Simulation summary

Task: estimate the the RPA on the volume (on r2SCAN's orbitals) result for KLi₂(OH)₃ (P2₁/m, #11).
Answer: RPA equilibrium volume 9.50 Å^3/atom

Q: What does r²SCAN give for MgAs2O6 (P-31m)?
A: The shear modulus is 91 GPa and the elastic modulus (E) is 227 GPa.

Q: What does r²SCAN give for the (101) SrMgO₂ surface (Pnma, #62)?
A: The surface energy is 1.01 J/m^2.

Q: What does r²SCAN give for the (100) surface of zinc-blende InP (F-43m)?
A: The surface energy is 0.96 J/m^2.
Experiment gives InP (F-43m) a surface energy of 0.86 J/m² ((110) face, fracture surface energy).

Q: What does r²SCAN give for Heusler Co₂NbAl (Fm-3m, #225)?
A: The magnetic moment per atom is 0.50 Bohr magnetons per atom.
In the lab, Co2NbAl (Fm-3m) shows a saturation moment per atom of 0.3375 μB.

Q: What does r²SCAN give for La₃GaO₆ (Cmc2₁, #36)?
A: The shear modulus is 47 GPa and the elastic modulus (E) is 125 GPa.

Task: estimate the the RPA on formation and cohesion (on r2SCAN's orbitals) result for LiBeBO₃ (P-1, #2).
Answer: RPA-calculated E_form -2.75 eV per atom and cohesive energy in the random-phase approximation 5.68 eV per atom

Task: estimate the r²SCAN result for strontium zinc niobate (P-3m1, #164).
Answer: ρ 5.63 g cm⁻³, signed distance to the hull of all other phases (positive above) -6 meV per atom and cohesive energy 6.02 eV per atom
Experiment gives it a density of 5.667 g/cm³ (1:2 ordered hexagonal perovskite, theoretical density from lattice parameters).

Task: estimate the r²SCAN result for BaW₂TeO₉ (P2₁, #4).
Answer: theoretical band gap 3.66 eV

Q: What does HSE give for K2HgGeSe4 (I-42m)?
A: The theoretical band gap is 2.43 eV.

Q: What does r2SCAN+rVV10 give for KNaTe (Pnma, #62)?
A: The incompressibility is 20 GPa.

Task: estimate the r2SCAN+rVV10 result for the (010) wurtz-stannite Ag₂CdSiS₄ surface.
Answer: IP 5.69 eV